Compound & Space group & System & expt. & Functional & Atomic volume [Å³ per atom] \\
\hline
ordered In$_{0.5}$Ga$_{0.5}$N & P$\bar{4}$m2 & ε_[001] = +1.2%, uniaxial & - & PBEsol & 13.3 \\
CrB-type calcium monosilicide & - & 4 GPa & CaSi (Cmcm) at ambient pressure: volume 24.22 Å³/atom (diffraction) & PBEsol & 21.6 \\
AlB2-type vanadium diboride & - & 10 GPa & VB2 (P6/mmm) at ambient pressure: volume 7.93 Å³/atom (295 K, diffraction) & LDA & 7.3 \\
NaSnN & P63mc & - & volume 17.44 Å³/atom (220 K, diffraction) & LDA & 16.6 \\
HfSiC2 & R3m & -1% uniaxial strain along [0001] & - & optB88-vdW & 13.1 \\
ordered Zr$_{0.25}$Ti$_{0.75}$N & Cmmm & - & - & PBE & 10.3 \\
ordered Si$_{0.5}$Ge$_{0.25}$Sn$_{0.25}$ & P$\bar{4}$m2 & biaxially strained by -1.5% in the (001) plane & - & PBEsol & 23.6 \\
Ti$_{3}$SiCN$_{3}$ & P4mm & - & - & r2SCAN & 9.3 \\